[vdW-DF-cx] Ir2PdCuB2 [Cc]: near-Fermi-level density of states (DOS, window half-width ≈ 0.4 eV) = 0.352 states/eV per atom
[DFT (r2SCAN)] B2 MgTl [Pm-3m], neutral Tl interstitial, 32-atom cell: near-Fermi-level density of states (DOS, window half-width ≈ 0.4 eV) = 0.358 states/eV per atom
[DFT-LDA] AlB2-type chromium diboride [P6/mmm, no. 191], (11-20) surface, 7.4 Å slab: calculated electronic band gap = 0.00 eV [lab value: bulk CrB2 (P6/mmm): band gap = 0 eV (a metal, no gap)]
[DFT (PBE)] Co3Fe2 [I4/mmm, no. 139]: unit-cell edge length a = 2.832 Å, cell length c = 14.17 Å
[DFT (PBEsol)] AgBa2Si3 [Fddd, no. 70] (remark: doubtful: it includes the strain energy of another functional's geometry): enthalpy of formation = -0.47 eV per atom
[PBE+D3(BJ)] silicon(IV) selenide (SiSe2) [Ibam, no. 72]: V/N = 27.0 Å³/atom [lab value: volume = 28.25 Å³/atom (diffraction)]
[HSE06@PBE] tetragonal magnesium difluoride, (001) surface, 6.0 Å slab: calculated electronic band gap = 8.44 eV [lab value: bulk MgF2 (P42/mnm): band gap = 12.2 eV]
[PET-OMAD-S (machine-learned potential)] molybdenum monophosphide (MoP) [P63/mmc, no. 194]: V/N = 14.1 Å³/atom [lab value: MoP (P-6m2): volume = 14.35 Å³/atom (diffraction)]
[LAK] tritin tetranitride (Sn3N4) [P31c, no. 159], neutral V_Sn (site 1 of 2), N-rich limit, 28-atom supercell (remark: doubtful: it includes the strain energy of another functional's geometry): formation energy E_f = 8.64 eV
[DFT-LDA] Cr4AlCuS8 [I-4m2, no. 119], Ni_Cr, 1/8 substitution: M_tot per cell = 20 μB, maximum site-projected spin moment = 3.191 μB
[DFT-LDA] Bi4Te2Se [R-3m], neutral Bi-on-Te antisite, 28-atom cell: calculated electronic gap between occupied and empty levels = 0.000 eV
[AM05] ordered WHf0.5Ti0.5O4 [Cmm2, no. 35]: near-Fermi-level density of states (DOS, window half-width ≈ 0.4 eV) = 0.418 states/eV per atom
[DFT (PBE)] orthorhombic bismuth orthoniobate, N_O (2-fold site), 1/32 substitution: unit-cell edge length a = 5.812 Å, unit-cell edge length b = 11.87 Å, cell length c = 5.084 Å, d_avg (doped site to nearest atom) = 2.052 Å, ΔV/V (per-atom volumes) = 0.738 %
[PET-OMAD-S (machine-learned potential)] PtPdSi2 [Pmc21]: enthalpy of formation = -0.68 eV per atom
[DFT (PBEsol)] cubic aluminum monophosphide, neutral Al_i, 32-atom supercell (remark: doubtful: the moment doesn't fit the electron count, so bands are partly filled on this k-mesh): M_tot per cell = 0.774 μB, maximum site-projected spin moment = 0.015 μB
[DFT (PBEsol)] In3La, (111)-cut slab, ~8 Å thick, outermost In replaced by Pb: near-Fermi-level density of states (DOS, window half-width ≈ 0.2 eV) = 0.498 states/eV per atom
[SCAN] GaIn2N3 [P3m1, no. 156], Cd_In (site 1 of 4), doped with 25% cadmium (remark: doubtful: the moment doesn't fit the electron count, so bands are partly filled on this k-mesh): M_tot per cell = 0.688 μB, maximum site-projected spin moment = 0.293 μB
[DFT (PBE)] MnP-type chromium(III) phosphide, (100) surface, 8.0 Å slab (remark: doubtful): calculated electronic band gap = 0.00 eV
[DFT (PBE)] fluorite-type platinum dialuminide, In_Al, 1/16 substitution: near-Fermi-level density of states (DOS, window half-width ≈ 0.4 eV) = 0.388 states/eV per atom
[hybrid DFT (HSE06)] NaLuO2 [I41/amd], (001) surface, 7.5 Å film: calculated min. direct gap = 4.070 eV
[DFT-LDA] CuAu-ordered GaP0.5As0.5, neutral Ga_As, vs. pure elements, 32 atoms/cell (remark: doubtful: it includes the strain energy of another functional's geometry): formation energy E_f = 2.14 eV
[DFT-LDA] B2PN, two-dimensional crystal: CBM depth below vacuum = 3.42 eV
[DFT (r2SCAN)] CoNiAl2 [P21], (100) surface, 13.7 Å film: work function φ = 4.61 eV
[DFT (PBEsol)] alpha-germanium(II) telluride [R3m, no. 160], (11-20) surface, 6.2 Å slab: surface energy γ = 0.46 J/m2
[HSE06@PBE] ordered In0.5Al1.5O3 [R3, no. 146]: calculated electronic band gap = 5.17 eV
[DFT-LDA] NiPtSi2 [P4mm, no. 99], neutral V_Si (next to 2 Ni, 4 Pt and 4 Si), 32-atom supercell: near-Fermi-level density of states (DOS, window half-width ≈ 0.4 eV) = 0.187 states/eV per atom
[DFT (PBEsol)] ordered Mg0.5Zn0.5O [P3m1, no. 156], (11-20) surface, 8.2 Å slab: surface energy γ = 1.24 J/m2
[HSE06+D3(BJ)-ATM] ordered GaTe0.75S0.25 [P3m1, no. 156]: calculated electronic band gap = 0.91 eV
[DFT (PBE)] zinc-blende Si0.5Ge0.5, (110) surface, slab thickness 21.8 Å, H-passivated: CBM depth below vacuum = 3.64 eV
[DFT-LDA] ordered AlSe0.5S0.5 [P-3m1, no. 164], two-dimensional crystal, 3L: calculated electronic band gap = 1.39 eV
[DFT (PBEsol)] Bi2MgO6 [Pmn21, no. 31]: polycrystalline shear modulus in the Voigt-Reuss-Hill approximation = 56.44 GPa, Hill Young's modulus EH = 140.6 GPa, Poisson's ratio (Voigt–Reuss–Hill average) = 0.245, polycrystalline longitudinal sound velocity = 4.742 km/s, transverse sound velocity vt of the polycrystalline aggregate = 2.756 km/s, elastic Debye temperature θD = 383.6 K
[hybrid DFT (HSE06)] ordered Sc0.5Al0.5N [P4/mmm, no. 123], (110) surface, 8.7 Å slab: CBM depth below vacuum = 1.84 eV